DFT results

SevenNet-l3i5 (machine-learned potential) run on trigonal Hf2ZrCN2 in P3m1 finished: Hill shear modulus = 129.7 GPa, Young's modulus (Voigt–Reuss–Hill average) = 330.9 GPa, C11 = 428.5 GPa, C12 = 176.4 GPa, C13 = 156.7 GPa, C33 = 384.2 GPa
DFT (PBEsol) run on monoclinic Ag2HgGeS2Te2 in C2 (remark: doubtful: the gap is so narrow that the bands may be crossed or inverted) finished: calculated band gap = 0.09 eV
DFT (PBEsol) run on trigonal zirconium carbide (Zr2C) in P-3m1 finished: DOS within ~0.2 eV of EF = 0.693 states/eV per atom, orientationally averaged unscreened plasma frequency = 3.220 eV, intraband plasma energy for polarisation parallel to the basal plane = 3.627 eV, ħω_p,c = 2.191 eV, ⟨ρλ⟩ (orientational average) = 18.20 10⁻¹⁶ Ω m², product of resistivity and electron mean free path in the ab plane = 14.93 10⁻¹⁶ Ω m²
HSE06 hybrid DFT run on trigonal Pd-In compound Pd2In3 in P-3m1, (0001) biaxial strain, ε = -1.6% (remark: doubtful: the k-mesh, or the interpolation on it, may be too coarse) finished: elastic strain energy = 5.140 meV per atom, mean in-plane stress (negative in compression) = -2.341 GPa
vdW-DF-cx run on fluorite CaF2 finished: calculated band gap = 7.42 eV [expt.: band gap = 12.0 eV]
HISS run on orthorhombic magnesium vanadium oxide (MgVO3) in Cmcm, uniaxially strained by -3% along [001] finished: total magnetic moment per atom = 0.20 μ_B/atom
r2SCAN+rVV10 run on wolframite-type NiWO4, (010) biaxial strain, ε = -0.75% (remark: not the ground state) finished: total magnetic moment per atom = 0.33 μ_B/atom
DFT (PBEsol) run on MAX-phase Nb2GeC (remark: without LO-TO splitting) finished: highest-frequency Γ mode without LO–TO splitting = 634 cm-1